First-principles data

Within DFT (LDA), cubic antiperovskite Ni3MgC (compare: mixture) is found to have a V_LDA of 10.40 Å³ per atom, an E_f (LDA) of -0.193 eV/atom and a maximum local magnetic moment (LDA) of 0.00 μB.
Si: the Si(001) surface with 1 As, 2 P and 2 H added, structure 49e0c5 was studied in our DFT code (PBEsol), where its E_rel (start = 0) equals -1.51 eV.
Within DFT-HSE06, pyrochlore lead titanate is found to have a theoretical band-gap energy of 0.00 eV.
4H-SiC grown at T = 2150 °C with anion share 1 and doped with Al to 10^18.4 cm^-3 was studied in our DFT code (r²SCAN), where its log₁₀ of the hole density in cm⁻³ equals 17.75, its log₁₀ of the concentration of compensating charges in cm⁻³ equals 13.57 and its supersaturation Δμ equals -1.74 eV.
Within the study of doping limits (r²SCAN+rVV10, against HSE06's band edges), TlK3I4 (Pm-3m, No. 221) is found to have a Fermi-level limit for hole doping, measured upward from the top of the valence band of -1.13 eV and an n-type doping limit (E_CBM − E_F) of 1.22 eV.
GaN: GaN with 1 Al and 2 H added, and 1 Ga removed, in charge state +2, structure 2b1288 was studied in our DFT code (PBEsol), where its E_rel (start = 0) equals -0.25 eV.
Within DFT-r2SCAN, ErHS (P4/nmm, No. 129) is found to have a density of 7.48 g/cm3.
Within r²SCAN+U, scaled to measurement, Li2MgSiO4 (lithium magnesium orthosilicate) (P21/c, No. 14) is found to have a r2SCAN+U-derived photon energy of Mn(II) emission of 2.36 eV.
Within r²SCAN+D4, ThBi2O4Cl2 (I4/mmm, No. 139) is found to have a density of 8.35 g/cm3 and a decomposition energy (negative if stable) of 36 meV/atom.
Within DFT-r2SCAN, TmVO4 (I41/amd) (remark: 4f moments left out) is found to have a net magnetic moment μ of 0.00 μ_B/atom.
Cr³⁺:Cs2KAlBr6 (p = 1 GPa) was studied in our DFT code and PySCF (periodic CASCI), where its ²E_g energy level equals 1.648 eV, its Stokes shift of the ⁴T_2 band equals 0.272 eV and its emission energy equals 1.065 eV.
Within VASP (PBEsol, Makov-Payne), +1.5%-strained Al10Ga36In2N48 containing O as an impurity is found to have a (+/−) level depth of -0.918 eV and an optical ionisation energy of 0.160 eV.
GaSb, doped with 10^19.35 cm⁻³ Zn, grown at 700 °C with anion share 0.5 and 10^−1 bar of hydrogen, annealed at 700 °C was studied in VASP (PBEsol with hybrid band edges), where its log₁₀ of the hole density in cm⁻³ equals 19.35, its thermal ionisation energy of the acceptor equals 0.0107 eV, its log₁₀ of the concentration of compensating charges in cm⁻³ equals 16.07 and its supersaturation Δμ equals -0.485 eV.
WBe4O7 (F-43m, No. 216) was studied in DFT-r2SCAN, where its theoretical direct gap E_g^dir equals 3.10 eV.
Within a hybrid's calculation of manganese's light (HSE06 ΔSCF on r²SCAN+U's structure, scaled to measurement), GaZn2LiO4 (Pmn21, No. 31) is found to have an emission energy E_em of Mn²⁺ of 2.34 eV.
SiH[N(CH3)2]3 at a temperature of 100 °C was studied in our DFT code (PBE-D3), where its reaction energy (oxide surface) equals -0.71 eV, its log₁₀(selectivity for oxide) equals 7.26, its log₁₀ of the saturation dose for coating the hole, in Pa·s equals 5.33 and its decimal logarithm of the fractional coverage on the more slowly coated surface equals -6.78.